DFT results

orthorhombic Al4HoTh (Immm); r2SCAN; enthalpy of formation: -0.48 eV per atom
orthorhombic HLi3O2 (Ima2); rev-vdW-DF2; enthalpy of formation: -1.76 eV per atom
tetragonal O6Sn2Zr (P4_2/mnm); r2SCAN; enthalpy of formation: -2.45 eV per atom
tetragonal InPPd5 (P4/mmm); r2SCAN; enthalpy of formation: -0.60 eV per atom
D022-Al3Mg (I4/mmm); r2SCAN; enthalpy of formation: 0.02 eV per atom
Mg2AlTaO6 (R3); r2SCAN; enthalpy of formation: -3.12 eV per atom
delta-NbNi3; PBE; enthalpy of formation: -0.31 eV per atom [measured: formation enthalpy = -130 kJ/mol (give or take 0.049, by calorimetry)]
cubic Al4C3 (aluminum carbide) (Fd-3m); r2SCAN; enthalpy of formation: -0.21 eV per atom [measured: Al4C3 (R-3m): formation enthalpy = -51.55 kcal/mol, or -0.3193 eV/atom (298 K)]
tetragonal AcRhTi (P4/nmm); r2SCAN; enthalpy of formation: -0.52 eV per atom
tetragonal GeNd2Ni4P3 (P4mm); r2SCAN; enthalpy of formation: -0.99 eV per atom
1T-TaS2 (P-3m1); r2SCAN+rVV10; enthalpy of formation: -1.19 eV per atom [measured: TaS2 (P63/mmc): formation enthalpy = -354 kJ/mol (powder, Kubaschewski's thermochemical tables)]
trigonal Rb2PtF6 (rubidium hexafluoroplatinate(IV)) (P-3m1); r2SCAN; enthalpy of formation: -2.39 eV per atom
hexagonal CuO3Y (P6_3/mmc); r2SCAN; enthalpy of formation: -2.23 eV per atom
tetragonal Co3Gd2P4 (P-4m2); r2SCAN; enthalpy of formation: -1.02 eV per atom
monoclinic GaPd2Pt3 (C2/m); r2SCAN; enthalpy of formation: -0.29 eV per atom
ThCr2Si2-type As2BaPd2; r2SCAN; enthalpy of formation: -0.83 eV per atom
orthorhombic BiCl6Y (Amm2); r2SCAN+rVV10; enthalpy of formation: -1.97 eV per atom
rhombohedral PbS2 (lead(IV) sulfide) (R-3m); r2SCAN+rVV10; enthalpy of formation: -0.08 eV per atom
hexagonal CrGe3La (P6_3/mmc); r2SCAN; enthalpy of formation: -0.50 eV per atom
tetragonal Ru2Si2Ti (I4/mmm); r2SCAN; enthalpy of formation: -0.59 eV per atom
AcMg2Pd2 (P4/nmm); r2SCAN; enthalpy of formation: -0.61 eV per atom
LiLu2Ru (Fm-3m); r2SCAN; enthalpy of formation: -0.33 eV per atom
monoclinic AgCsN2O6 (C2/m); r2SCAN; enthalpy of formation: -0.69 eV per atom
trigonal InPoTh (P-3m1); r2SCAN; enthalpy of formation: -0.72 eV per atom
zircon-type thulium vanadate; r2SCAN; enthalpy of formation: -3.33 eV per atom
trigonal S2Sc (P-3m1); PBE; enthalpy of formation: -1.25 eV per atom
tetragonal NdNiSb2 (P4/nmm); r2SCAN; enthalpy of formation: -0.81 eV per atom
orthorhombic CaLaNi3 (Aem2); r2SCAN; enthalpy of formation: -0.21 eV per atom
hexagonal PReZr (P-62m); r2SCAN; enthalpy of formation: -0.95 eV per atom
RhGe (Pnma); r2SCAN; enthalpy of formation: -0.56 eV per atom [measured: formation enthalpy = -110 kJ/mol (by direct synthesis calorimetry)]
Na2BaTe2 (P-3m1); r2SCAN+rVV10; enthalpy of formation: -1.50 eV per atom
orthorhombic LaSI (lanthanum sulfide iodide) (Pbca); r2SCAN+rVV10; enthalpy of formation: -2.21 eV per atom